{"compound": "Ti3Ru3IrPt2Sn3", "space_group": "Imm2, #44", "method": "r2SCAN+D3(BJ)-ATM", "remark": "doubtful: the average over energy may be far from the value at the Fermi level itself, and can even change the other way", "DOS within ~0.4 eV of E_F [states/eV per atom]": 0.319}
{"compound": "In2Al4PSb5", "space_group": "Cm", "method": "MACE-MPA-0 (machine-learned potential)", "Debye characteristic temperature from elastic data [K]": 244.9}
{"compound": "ZrRhAl5", "space_group": "P4/mmm", "system": "-1.6% biaxial strain in the (100) plane", "method": "HSE", "DOS within ~0.2 eV of E_F [states/eV per atom]": 0.231}
{"compound": "YScNb3C4", "space_group": "Cm", "system": "-2.4% biaxial strain in the (001) plane", "method": "HSE", "V/N [Å^3/atom]": 12.9}
{"compound": "C6H14As4O4Te2", "space_group": "P-1, #2", "method": "r2SCAN+D3(BJ)", "heat of formation [eV atom⁻¹]": -0.05}
{"compound": "Co2AuSn", "space_group": "P4/mmm", "system": "+2% biaxial strain in the (100) plane", "method": "LDA (VWN)", "total magnetic moment per atom [μ_B/atom]": 0.30}
{"compound": "indium metal", "space_group": "R-3m, #166", "method": "WC", "calculated band-gap energy [eV]": 0.00, "measured": "In (I4/mmm): band gap = 0 eV (a metal, no gap)"}
{"compound": "LiSc2RuO6", "space_group": "C2/m, #12", "method": "TASK", "total magnetic moment per atom [μ_B/atom]": 0.30}
{"compound": "Pb3Cd2Se5", "space_group": "R-3m, #166", "method": "GGA-PBEsol", "remark": "doubtful: the gap is so narrow that the bands may be inverted", "hole effective mass m_h* harmonically averaged over directions [mₑ]": 0.224}
{"compound": "MgTaRuCu", "space_group": "F-43m, #216", "method": "GGA-PBEsol", "DOS within ~0.2 eV of E_F [states/eV per atom]": 0.659, "mean Fermi velocity ⟨v_F⟩ [10⁵ m/s]": 3.926, "G_Hill [GPa]": 52.01, "Hill Young's modulus E_H [GPa]": 142.1, "C11 [GPa]": 210.7, "C12 [GPa]": 159.8}
{"compound": "Sc3Zn4", "space_group": "I4/mmm, #139", "method": "DFT-LDA", "DOS within ~0.2 eV of E_F [states/eV per atom]": 0.887}
{"compound": "In2Au4SbP", "space_group": "I4/mmm", "method": "PET-OMat-S (machine-learned potential)", "heat of formation [eV atom⁻¹]": 0.00}
{"compound": "YGaO3", "space_group": "R3c", "method": "HSE06+BSE", "refractive index at 589 nm including excitonic effects": 2.134}
{"compound": "Ir2CuAl4", "space_group": "R-3m, #166", "method": "BLYP", "remark": "doubtful: it includes the strain energy of another functional's geometry", "heat of formation [eV atom⁻¹]": -0.78}
{"compound": "Co4PtNi", "space_group": "P-6m2, #187", "method": "EAM (force field)", "V/N [Å^3/atom]": 11.7}
{"compound": "ordered In1.5Ga0.5S2Te", "space_group": "Cm, #8", "system": "at 1.5 GPa", "method": "PET-OMat-S (machine-learned potential)", "V/N [Å^3/atom]": 28.7}
{"compound": "ordered Mg0.5Zn0.5O", "space_group": "C2/m, #12", "system": "at 4 GPa", "method": "PET-MAD-S 1.6+D3(BJ) (machine-learned potential)", "V/N [Å^3/atom]": 9.2}
{"compound": "Sc4Fe", "space_group": "I4/m", "system": "+3% uniaxial strain along [001]", "method": "r²SCAN", "DOS within ~0.2 eV of E_F [states/eV per atom]": 0.952, "total energy per atom referenced to zero strain [meV/atom]": 7.317, "axial stress under uniaxial loading (tensile positive) [GPa]": 3.478}
{"compound": "C16H12Se2", "space_group": "P21, #4", "method": "r2SCANh", "calculated band-gap energy [eV]": 3.21}
{"compound": "In3GeN", "space_group": "Pm-3m, #221", "system": "at 12 GPa", "method": "r²SCAN", "length of lattice vector a [Å]": 4.478, "crystal density [g/cm3]": 7.970, "average nearest-neighbor distance [Å]": 2.425, "⟨d_NN⟩ (In site, 2-fold coordination) [Å]": 2.239}
{"compound": "ScHfCoNi", "space_group": "F-43m", "system": "+1.12% shear strain between [001] and [110]", "method": "r²SCAN", "DOS within ~0.2 eV of E_F [states/eV per atom]": 0.798, "mean Fermi velocity ⟨v_F⟩ [10⁵ m/s]": 4.224, "total energy per atom referenced to zero strain [meV/atom]": 0.315, "shear stress component [GPa]": 0.612}
{"compound": "Nb15In", "space_group": "Pm-3m, #221", "method": "PBEsol+DMFT", "calculated band-gap energy [eV]": 0.00}
{"compound": "NbAlW2Ru4Co8", "space_group": "I4mm, #107", "method": "SevenNet-l3i5 (machine-learned potential)", "V/N [Å^3/atom]": 12.7}
{"compound": "Au7Cu", "space_group": "Fmmm", "method": "HSE12s", "DOS within ~0.2 eV of E_F [states/eV per atom]": 0.231}